DFT results

BaSrH3Br (C2/m) | r²SCAN | calculated energy gap 2.56 eV
TaNb2Mo2Rh (I4mm), at 8 GPa | HSE06 | calculated energy gap 0.00 eV
tetragonal ThNCl (P4/nmm) | HSEsol | calculated energy gap 3.55 eV [experiment: band gap = 3.79 eV (UV-vis diffuse reflectance)]
Hg2Zn2Se3Te (Pm) | HSE06 | calculated energy gap 0.75 eV
orthorhombic PtSe2 (Pnnm) | SCAN | calculated energy gap 0.00 eV [experiment: PtSe2 (1T, P-3m1): band gap = 0.62 eV (film, bilayer, scanning tunneling spectroscopy)]
trigonal LaTiTaO6 (P-31c) | HSE06 | calculated energy gap 5.24 eV
tetragonal Zr2SiGeO8 (I-4m2), +2% biaxial strain in the (110) plane | r2SCANh | calculated energy gap 5.96 eV
hexagonal CsRbLa2O4 (P-6m2), +3% biaxial strain in the (0001) plane | r²SCAN | calculated energy gap 3.55 eV
tetragonal SrAg2S2 (I4_1/amd), +2% uniaxial strain along [110], other dimensions held | HSE06 | calculated energy gap 3.07 eV
trigonal MgCd2S3 (P-3m1) | revM11 | calculated energy gap 6.58 eV
rhombohedral Zr3TiS8 (R-3m) | r2SCANh | calculated energy gap 1.29 eV
monoclinic RbNaIn2Br4 (P2/m), on the lattice of KNaIn2Br4 | r2SCAN+SOC | calculated energy gap 2.40 eV